Computed values

Q: What does r2SCAN give for V6O13 [Cm] (remark: the magnetic order is undecided)?
A: The largest local moment is 0.92 μB, the magnetization is 0.21 T, the absolute value of the spin polarization at EF is 100 % and the energy of the lowest non-ferromagnetic order relative to the ferromagnetic state is 0.0 meV per magnetic atom.

Q: What does r2SCAN give for TiFe₅Al₂ [I4₁/amd, #141]?
A: The largest local moment is 2.61 μB, the magnetization is 1.22 T and the absolute value of the spin polarization at EF is 37 %.

Q: What does PBE give for Ce₂Mn₂Fe₁₅ [R3̄m, #166]?
A: The largest local moment is 2.57 μB, the magnetization is 1.25 T and the absolute value of the spin polarization at EF is 3 %.

Q: What does r2SCAN+U give for BiVO₃ [P2₁/c, #14]?
A: The largest local moment is 1.54 μB, the magnetization is 0.00 T and the energy of the lowest non-ferromagnetic order relative to the ferromagnetic state is -1 meV per magnetic atom.

Task: estimate the r2SCAN result for NaNiCl₄ [Fdd2, #43].
Answer: largest local moment 0.95 μB, magnetization 0.09 T and energy of the lowest non-ferromagnetic order relative to the ferromagnetic state 2 meV per magnetic atom

Task: estimate the r2SCAN result for LiCa₁₀La [P4/mmm, #123].
Answer: largest local moment 0.56 μB, magnetization 0.03 T, absolute value of the spin polarization at EF 2 % and energy of the lowest non-ferromagnetic order relative to the ferromagnetic state 0.0 meV per magnetic atom

Q: What does r2SCAN give for YFe₄Pd₂ [P4₂/mnm, #136]?
A: The largest local moment is 3.07 μB, the magnetization is 1.26 T, the absolute value of the spin polarization at EF is 23 % and the energy of the lowest non-ferromagnetic order relative to the ferromagnetic state is 124 meV per magnetic atom.

Task: estimate the r2SCAN+rVV10 result for Na₃Ni₄Se₈ [R3̄m, #166].
Answer: largest local moment 0.84 μB, magnetization 0.11 T, absolute value of the spin polarization at EF 92 % and energy of the lowest non-ferromagnetic order relative to the ferromagnetic state 8 meV per magnetic atom

Q: What does r2SCAN+rVV10 give for uranium nitride bromide [P4/nmm, #129]?
A: The largest local moment is 1.68 μB, the magnetization is 0.00 T and the energy of the lowest non-ferromagnetic order relative to the ferromagnetic state is -7 meV per magnetic atom.

Q: What does r2SCAN give for SrCrTeO₆ [P312, #149] (remark: the magnetic order is undecided)?
A: The largest local moment is 1.65 μB, the magnetization is 0.19 T and the energy of the lowest non-ferromagnetic order relative to the ferromagnetic state is 0.0 meV per magnetic atom.

Q: What does r2SCAN+U give for NaMn₂F₆ [C2, #5]?
A: The largest local moment is 4.15 μB, the magnetization is 0.00 T and the energy of the lowest non-ferromagnetic order relative to the ferromagnetic state is -1 meV per magnetic atom.

Q: What does r2SCAN give for TiCoAuIn [P4/nmm, #129]?
A: The largest local moment is 1.57 μB, the magnetization is 0.00 T, the absolute value of the spin polarization at EF is 0.0 % and the energy of the lowest non-ferromagnetic order relative to the ferromagnetic state is -25 meV per magnetic atom.

Q: What does r2SCAN give for Li2CuHfO4 [I-4m2]?
A: The largest local moment is 0.53 μB, the magnetization is 0.00 T and the energy of the lowest non-ferromagnetic order relative to the ferromagnetic state is -81 meV per magnetic atom.

Q: What does r2SCAN give for Mn₂CoNiGe₂ [P6̄m2, #187]?
A: The largest local moment is 3.62 μB, the magnetization is 0.00 T, the absolute value of the spin polarization at EF is 0.0 % and the energy of the lowest non-ferromagnetic order relative to the ferromagnetic state is -26 meV per magnetic atom.

Task: estimate the r2SCAN result for Hf₇Ta₄Co₈ [I4/mmm, #139].
Answer: largest local moment 1.52 μB, magnetization 0.00 T, absolute value of the spin polarization at EF 0.0 % and energy of the lowest non-ferromagnetic order relative to the ferromagnetic state -1 meV per magnetic atom

Q: What does r2SCAN give for V₄Al [Immm, #71]?
A: The largest local moment is 1.78 μB, the magnetization is 0.00 T, the absolute value of the spin polarization at EF is 0.0 % and the energy of the lowest non-ferromagnetic order relative to the ferromagnetic state is -155 meV per magnetic atom.

Task: estimate the PBE result for MnSbO₄ [P1̄, #2].
Answer: largest local moment 3.09 μB, magnetization 0.00 T and energy of the lowest non-ferromagnetic order relative to the ferromagnetic state -50 meV per magnetic atom

Task: estimate the r2SCAN+U result for CsCo2F7 [P4/mmm].
Answer: largest local moment 3.08 μB, magnetization 0.00 T and energy of the lowest non-ferromagnetic order relative to the ferromagnetic state -124 meV per magnetic atom

Task: estimate the PBE result for Tl₂MnGeTe₄ [I4̄2m, #121].
Answer: largest local moment 4.16 μB, magnetization 0.00 T and energy of the lowest non-ferromagnetic order relative to the ferromagnetic state -38 meV per magnetic atom

Q: What does r2SCAN+rVV10 give for Cr2CH2 [P-3m1]?
A: The largest local moment is 1.83 μB, the magnetization is 0.00 T, the absolute value of the spin polarization at EF is 0.0 % and the energy of the lowest non-ferromagnetic order relative to the ferromagnetic state is -33 meV per magnetic atom.

Task: estimate the r2SCAN+U result for NaNi3O6 [C2/m] (remark: the magnetic order is undecided).
Answer: largest local moment 0.93 μB, magnetization 0.10 T and energy of the lowest non-ferromagnetic order relative to the ferromagnetic state 0.0 meV per magnetic atom

Task: estimate the r2SCAN result for CoGaN₂ [I4̄2d, #122].
Answer: largest local moment 2.28 μB, magnetization 0.00 T, absolute value of the spin polarization at EF 0.0 % and energy of the lowest non-ferromagnetic order relative to the ferromagnetic state -175 meV per magnetic atom

Task: estimate the r2SCAN result for Ta₃Ni₄IrPt₂ [Pmmn, #59].
Answer: largest local moment 0.18 μB, magnetization 0.00 T, absolute value of the spin polarization at EF 0.0 % and energy of the lowest non-ferromagnetic order relative to the ferromagnetic state -1 meV per magnetic atom

Task: estimate the r2SCAN result for Ce₄Ni₁₅Al₅ [Amm2, #38] (remark: the magnetic order is undecided).
Answer: largest local moment 0.49 μB, magnetization 0.02 T, absolute value of the spin polarization at EF 10 % and energy of the lowest non-ferromagnetic order relative to the ferromagnetic state 0.0 meV per magnetic atom

Q: What does r2SCAN+U give for BaCoSi₂O₆ [Fdd2, #43] (remark: the magnetic order is undecided)?
A: The largest local moment is 2.48 μB, the magnetization is 0.22 T and the energy of the lowest non-ferromagnetic order relative to the ferromagnetic state is 0.0 meV per magnetic atom.

Q: What does r2SCAN give for K₂Cr₅O₁₂ [F4̄3m, #216]?
A: The largest local moment is 2.21 μB, the magnetization is 0.00 T and the energy of the lowest non-ferromagnetic order relative to the ferromagnetic state is -22.9 meV per magnetic atom.

Q: What does r2SCAN give for Co₄Si [R3̄m, #166]?
A: The largest local moment is 1.89 μB, the magnetization is 1.40 T, the absolute value of the spin polarization at EF is 58 % and the energy of the lowest non-ferromagnetic order relative to the ferromagnetic state is 86 meV per magnetic atom.

Task: estimate the r2SCAN+rVV10 result for CsFeSe2 [C2/c].
Answer: largest local moment 2.70 μB and magnetization 0.28 T

Task: estimate the PBE result for MnCoAl2 [I4/mmm].
Answer: largest local moment 2.38 μB, magnetization 0.00 T, absolute value of the spin polarization at EF 0.0 % and energy of the lowest non-ferromagnetic order relative to the ferromagnetic state -65 meV per magnetic atom

Q: What does r2SCAN give for OsBr2Cl2 [P-31m]?
A: The largest local moment is 1.28 μB, the magnetization is 0.00 T and the energy of the lowest non-ferromagnetic order relative to the ferromagnetic state is -55 meV per magnetic atom.

Q: What does r2SCAN give for CuZnFe₄O₈ [R3m, #160] (remark: the magnetic order is undecided)?
A: The largest local moment is 3.84 μB, the magnetization is 0.87 T, the absolute value of the spin polarization at EF is 100 % and the energy of the lowest non-ferromagnetic order relative to the ferromagnetic state is -178 meV per magnetic atom.
As measured, Cu0.5Zn0.5Fe2O4 (alloy, Fd-3m) has a saturation moment per atom of 0.671 μB.

Q: What does r2SCAN+rVV10 give for CuCl2 [C2/c]?
A: The largest local moment is 0.58 μB, the magnetization is 0.00 T and the energy of the lowest non-ferromagnetic order relative to the ferromagnetic state is -2 meV per magnetic atom.
As measured, CuCl2 (C2/m) has an ordered moment of 0.5 μB (for Cu, at 2 K, by neutron diffraction, on a powder).